When Ag<sub>2</sub>HgGeSe<sub>2</sub>Te<sub>2</sub> [Fmm2] (ε_[100] = -1.5%, uniaxial) is calculated with DFT-PBEsol, the strain energy per atom is 0.684 meV/atom and the σ<sub>uniaxial</sub> (tensile > 0) is -0.517 GPa.
We ran DFT (LDA) on SrCu<sub>2</sub> [Fd-3m] and found that its frequency of the lowest Γ-point optical mode (negative values denote imaginary frequencies) is -79.63 cm-1.
We ran PET-MAD-S 1.6 (machine-learned potential) on KAlSe<sub>2</sub> [C2] and found that its E<sub>f</sub> is -1.32 eV per atom.
We ran PBEsol+SOC on Co2CrS4 [P-42m] and found that its net spin moment is 0.27 Bohr magnetons per atom.
Measurements on unstrained MoS2 (P63/mmc) find a highest zone-centre phonon of 470 cm⁻¹ (300 K, infrared reflectivity). When 3R-MoS2 [R3m] (+3% uniaxial strain along [11-20], other dimensions held) is calculated with GFN1-xTB (tight binding) (remark: doubtful: it relaxed to a cell whose proportions differ from the given one's by over 8%; without LO-TO splitting), the highest Γ-point phonon frequency is 393 cm-1.
When MgSc<sub>2</sub>Pd<sub>3</sub> [P4/mmm] ([110] axis strained by +3.6%, remaining dimensions unchanged) is calculated with DFT-PBEsol, the strain energy per atom is 12.20 meV/atom and the σ<sub>uniaxial</sub> (tensile > 0) is 6.108 GPa.
We ran AFQMC on MgCdSeTe [R3m] and found that its E<sub>coh</sub> is 2.877 eV per atom.
When Ga<sub>2</sub>AlP<sub>2</sub>As [Imm2] is calculated with DFT-HSE06 (remark: doubtful: it includes the strain energy of another functional's geometry), the E<sub>f</sub> is -0.56 eV per atom.
We ran mBJ on Al2BP2As [P3m1] and found that its hole effective mass (harmonic mean over directions) is 0.336 m_e.
We ran PET-OMat-S (machine-learned potential) on CaBeSbH [P3m1] and found that its single-crystal elastic constant C44 is 33.49 GPa, its Poisson's ratio (Voigt–Reuss–Hill average) is 0.227, its longitudinal sound speed in the polycrystalline material is 4.961 km s⁻¹, its transverse wave speed c<sub>T</sub> in a polycrystalline solid is 2.950 km s⁻¹ and its Debye characteristic temperature from elastic data is 374.9 K.
When Cu2ZnIn2Se3S2 [Cm] is calculated with DFT-r2SCAN (remark: doubtful: the gap is so narrow that the bands may be inverted), the hole effective mass (harmonic mean over directions) is 0.257 m_e.
We ran DFT-r2SCAN on NbAl<sub>4</sub> [R-3m] and found that its basal-plane resistivity due to electron-phonon scattering at 300 K is 11.80 uOhm cm, its phonon-limited resistivity along the c axis at 300 K is 26.29 uOhm cm, its λ is 0.618 and its mean free path of electrons at 300 K is 7.149 nm.